{"compound": "SnSiC2", "space_group": "R3m", "system": "(11-20) surface, 10.0 Å film", "method": "HSE06@PBE", "CBM depth below vacuum [eV]": 4.4}
{"compound": "omega-B₂W", "system": "neutral V(B) (site 3 of 3), 48 atoms/cell", "method": "r2SCAN", "mean radial displacement of the defect's first coordination shell (positive outward) [Å]": -0.083, "maximum displacement of a host atom from its unrelaxed position [Å]": 0.083}
{"compound": "C54-Si₂Ti", "system": "(001)-oriented surface, 10.7 Å slab", "method": "PET-MAD-S 1.6 (machine-learned potential)", "surface energy σ [J/m²]": 2.0}
{"compound": "ordered Hf₀.₄Zr₀.₆S₂", "space_group": "C2/m", "system": "2D slab, 2 monolayers", "method": "r2SCAN+D3(BJ)", "remark": "doubtful: differences from other cells or methods may come from unequal k-meshes, smearings or other settings", "electron effective mass m* [m_0]": 0.54}
{"compound": "CoNi₃Si₈", "space_group": "Pmmm", "system": "neutral Co(Si) (next to 4 Ni), 24 atoms/cell", "method": "PBEsol", "electronic density of states near the Fermi level (within about 0.4 eV) [states/eV per atom]": 0.370}
{"compound": "CuSn₄", "system": "(110)-oriented slab, ~8 Å thick", "method": "PBEsol", "E_vac − E_F [eV]": 4.1}
{"compound": "2H beta-GaSe", "system": "2D slab, 1L", "method": "r2SCAN+D3(BJ)", "calculated bandgap [eV]": 2.5, "experiment": "GaSe (P63/mmc): band gap = 2.3 eV (film, 3 layers, 77 K, scanning tunnelling spectroscopy)"}
{"compound": "CuPtSn₂", "space_group": "P3̄m1", "system": "(101̄0)-oriented surface, 14.2 Å slab", "method": "LDA", "surface energy σ [J/m²]": 1.1}